First-principles data

barium gallium oxide (Ba₂GaO₄) [I4/mmm, No. 139]; DFT (PBEsol); V/N: 14.9 Å^3/atom
Sn₃AsO₄F₃ [R3, No. 146]; SevenNet-l3i5 (machine-learned potential); V/N: 20.2 Å^3/atom
CO₂ [P4₂/mnm, No. 136], under 4 GPa; DFT-LDA; V/N: 10.5 Å^3/atom; vs experiment: CO2 (Pa-3) at ambient pressure: volume 14.82 Å³/atom (150 K, diffraction)
Nb-Ni compound NbNi₅ [C2/m, No. 12]; DFT (PBEsol); V/N: 11.4 Å^3/atom
Sr₂CuO₂I [R-3m, No. 166]; DFT-LDA; V/N: 22.5 Å^3/atom
Ge₃Se₄ [Pbam, No. 55]; DFT (PBEsol); V/N: 22.2 Å^3/atom
Co-Pd compound CoPd₇ [Fm-3m, No. 225]; HSE06 hybrid DFT; V/N: 14.8 Å^3/atom
Pd-Ag-Cu compound Pd₂AgCu₃ [I4/mmm, No. 139], I4/mmm chemical order, 67% hetero-pairs; DFT (PBEsol); V/N: 13.3 Å^3/atom
Zr₂AuNiCu₂In₂ [P-4m2, No. 115]; DFT (PBEsol); V/N: 16.5 Å^3/atom
TaWSSe₃ [P-3m1, No. 164], under 8 GPa; rVV10; V/N: 19.1 Å^3/atom
Sc₄H₁₁F [Cm, No. 8]; DFT (PBEsol); V/N: 7.5 Å^3/atom
Pb2Hf2ZrO8 [C2/m]; DFT (PBEsol); V/N: 15.5 Å^3/atom